## HfCuAuZn (space group F-43m)
r2SCAN meta-GGA results
remark: metallic, and in good metals electrons carry most of the heat
B/G ratio: 5.66
speed of longitudinal sound waves: 3.76 km s⁻¹
vt: 1.42 km s⁻¹
mean sound velocity vm: 1.61 km s⁻¹
ΘD: 191 K
minimum phonon thermal conductivity: 0.58 W m⁻¹ K⁻¹

## orthorhombic ScCoB2 (space group Pnma)
r2SCAN meta-GGA results
remark: metallic, and in good metals electrons carry most of the heat
B/G ratio: 1.46
speed of longitudinal sound waves: 8.61 km s⁻¹
vt: 5.15 km s⁻¹
mean sound velocity vm: 5.70 km s⁻¹
ΘD: 787 K
minimum phonon thermal conductivity: 2.3 W m⁻¹ K⁻¹

## orthorhombic Ba3AlS4Cl (space group Pnma)
r2SCAN+rVV10 results
B/G ratio: 2.01
speed of longitudinal sound waves: 4.35 km s⁻¹
vt: 2.38 km s⁻¹
mean sound velocity vm: 2.66 km s⁻¹
ΘD: 262 K
minimum phonon thermal conductivity: 0.56 W m⁻¹ K⁻¹

## triclinic V4O5(PO4)2 (space group P1)
r2SCAN+U results
B/G ratio: 1.57
speed of longitudinal sound waves: 7.40 km s⁻¹
vt: 4.34 km s⁻¹
mean sound velocity vm: 4.81 km s⁻¹
ΘD: 652 K
minimum phonon thermal conductivity: 1.9 W m⁻¹ K⁻¹

## tetragonal Cu2WTe4 (space group I-42m)
r2SCAN+rVV10 results
B/G ratio: 1.45
speed of longitudinal sound waves: 2.68 km s⁻¹
vt: 1.61 km s⁻¹
mean sound velocity vm: 1.78 km s⁻¹
ΘD: 175 K
minimum phonon thermal conductivity: 0.36 W m⁻¹ K⁻¹

## monoclinic Ba2ZnBiAs (space group P21/m)
r2SCAN+rVV10 results
B/G ratio: 1.86
speed of longitudinal sound waves: 2.98 km s⁻¹
vt: 1.67 km s⁻¹
mean sound velocity vm: 1.86 km s⁻¹
ΘD: 168 K
minimum phonon thermal conductivity: 0.33 W m⁻¹ K⁻¹

## NaSmTiO4 (space group P4/nmm)
r2SCAN meta-GGA results
B/G ratio: 2.18
speed of longitudinal sound waves: 6.17 km s⁻¹
vt: 3.29 km s⁻¹
mean sound velocity vm: 3.67 km s⁻¹
ΘD: 469 K
minimum phonon thermal conductivity: 1.3 W m⁻¹ K⁻¹

## La4Ir2S (space group C2/m)
r2SCAN meta-GGA results
remark: metallic, and in good metals electrons carry most of the heat
B/G ratio: 2.53
speed of longitudinal sound waves: 3.01 km s⁻¹
vt: 1.53 km s⁻¹
mean sound velocity vm: 1.72 km s⁻¹
ΘD: 163 K
minimum phonon thermal conductivity: 0.35 W m⁻¹ K⁻¹

## rhombohedral CsScTe2 (space group R-3m)
r2SCAN+rVV10 results
B/G ratio: 1.69
speed of longitudinal sound waves: 3.45 km s⁻¹
vt: 1.98 km s⁻¹
mean sound velocity vm: 2.20 km s⁻¹
ΘD: 199 K
minimum phonon thermal conductivity: 0.38 W m⁻¹ K⁻¹

## trigonal HfTa3V8 (space group P3m1)
r2SCAN meta-GGA results
remark: metallic, and in good metals electrons carry most of the heat
B/G ratio: 5.78
speed of longitudinal sound waves: 4.82 km s⁻¹
vt: 1.81 km s⁻¹
mean sound velocity vm: 2.05 km s⁻¹
ΘD: 247 K
minimum phonon thermal conductivity: 0.77 W m⁻¹ K⁻¹

## rhombohedral Ca2La2Rh3 (space group R-3m)
r2SCAN meta-GGA results
remark: metallic, and in good metals electrons carry most of the heat
B/G ratio: 3.67
speed of longitudinal sound waves: 3.55 km s⁻¹
vt: 1.59 km s⁻¹
mean sound velocity vm: 1.79 km s⁻¹
ΘD: 184 K
minimum phonon thermal conductivity: 0.45 W m⁻¹ K⁻¹

## fcc Fe23B6
r2SCAN meta-GGA results
remark: metallic, and in good metals electrons carry most of the heat
B/G ratio: 2.10
speed of longitudinal sound waves: 6.50 km s⁻¹
vt: 3.51 km s⁻¹
mean sound velocity vm: 3.92 km s⁻¹
ΘD: 533 K
minimum phonon thermal conductivity: 1.6 W m⁻¹ K⁻¹

## rock-salt ErSb (space group Fm-3m)
r2SCAN+rVV10 results
remark: metallic, and in good metals electrons carry most of the heat
B/G ratio: 1.56
speed of longitudinal sound waves: 3.90 km s⁻¹
vt: 2.29 km s⁻¹
mean sound velocity vm: 2.54 km s⁻¹
ΘD: 247 K
minimum phonon thermal conductivity: 0.51 W m⁻¹ K⁻¹
lab value: mean speed of sound = 2.4 km/s (rocksalt, ceramic, 300 K, pulse-echo ultrasound), Debye temperature = 237 K

## CrFe2PtN (space group P4/mmm)
r2SCAN meta-GGA results
remark: metallic, and in good metals electrons carry most of the heat
B/G ratio: 2.63
speed of longitudinal sound waves: 5.12 km s⁻¹
vt: 2.57 km s⁻¹
mean sound velocity vm: 2.89 km s⁻¹
ΘD: 377 K
minimum phonon thermal conductivity: 1.1 W m⁻¹ K⁻¹

## Mg3InGaO6 (space group R3m)
r2SCAN meta-GGA results
B/G ratio: 2.55
speed of longitudinal sound waves: 7.09 km s⁻¹
vt: 3.60 km s⁻¹
mean sound velocity vm: 4.03 km s⁻¹
ΘD: 528 K
minimum phonon thermal conductivity: 1.5 W m⁻¹ K⁻¹

## C12H19Ga (space group P-1)
r2SCAN+rVV10 results
B/G ratio: 1.73
speed of longitudinal sound waves: 3.63 km s⁻¹
vt: 2.07 km s⁻¹
mean sound velocity vm: 2.31 km s⁻¹
ΘD: 334 K
minimum phonon thermal conductivity: 1.0 W m⁻¹ K⁻¹

## Li2SrCeF8 (space group I-4)
r2SCAN meta-GGA results
B/G ratio: 2.74
speed of longitudinal sound waves: 4.96 km s⁻¹
vt: 2.46 km s⁻¹
mean sound velocity vm: 2.76 km s⁻¹
ΘD: 349 K
minimum phonon thermal conductivity: 0.99 W m⁻¹ K⁻¹

## tetragonal LaNi2Si2N (space group I4/mmm)
r2SCAN meta-GGA results
remark: metallic, and in good metals electrons carry most of the heat
B/G ratio: 2.32
speed of longitudinal sound waves: 6.26 km s⁻¹
vt: 3.27 km s⁻¹
mean sound velocity vm: 3.66 km s⁻¹
ΘD: 448 K
minimum phonon thermal conductivity: 1.2 W m⁻¹ K⁻¹

## HfZrNiAs (space group P21/m)
r2SCAN meta-GGA results
remark: metallic, and in good metals electrons carry most of the heat
B/G ratio: 1.75
speed of longitudinal sound waves: 5.35 km s⁻¹
vt: 3.04 km s⁻¹
mean sound velocity vm: 3.38 km s⁻¹
ΘD: 389 K
minimum phonon thermal conductivity: 0.95 W m⁻¹ K⁻¹

## BaZr2F10 (space group C2/c)
r2SCAN meta-GGA results
B/G ratio: 2.51
speed of longitudinal sound waves: 3.78 km s⁻¹
vt: 1.93 km s⁻¹
mean sound velocity vm: 2.16 km s⁻¹
ΘD: 258 K
minimum phonon thermal conductivity: 0.69 W m⁻¹ K⁻¹

## monoclinic Eu3Ga4Ge6 (space group C2/m)
r2SCAN meta-GGA results
remark: metallic, and in good metals electrons carry most of the heat
B/G ratio: 1.41
speed of longitudinal sound waves: 4.15 km s⁻¹
vt: 2.51 km s⁻¹
mean sound velocity vm: 2.77 km s⁻¹
ΘD: 295 K
minimum phonon thermal conductivity: 0.65 W m⁻¹ K⁻¹

## monoclinic C7H5ONS (space group P21)
r2SCAN+rVV10 results
B/G ratio: 2.95
speed of longitudinal sound waves: 3.37 km s⁻¹
vt: 1.63 km s⁻¹
mean sound velocity vm: 1.83 km s⁻¹
ΘD: 248 K
minimum phonon thermal conductivity: 0.77 W m⁻¹ K⁻¹

## monoclinic Fe2Co3 (space group C2/m)
r2SCAN meta-GGA results
remark: metallic, and in good metals electrons carry most of the heat
B/G ratio: 1.76
speed of longitudinal sound waves: 6.41 km s⁻¹
vt: 3.64 km s⁻¹
mean sound velocity vm: 4.05 km s⁻¹
ΘD: 537 K
minimum phonon thermal conductivity: 1.5 W m⁻¹ K⁻¹

## hexagonal Ca3AuAl3Sn2 (space group P-62m)
r2SCAN meta-GGA results
remark: metallic, and in good metals electrons carry most of the heat
B/G ratio: 1.32
speed of longitudinal sound waves: 4.85 km s⁻¹
vt: 2.98 km s⁻¹
mean sound velocity vm: 3.29 km s⁻¹
ΘD: 344 K
minimum phonon thermal conductivity: 0.74 W m⁻¹ K⁻¹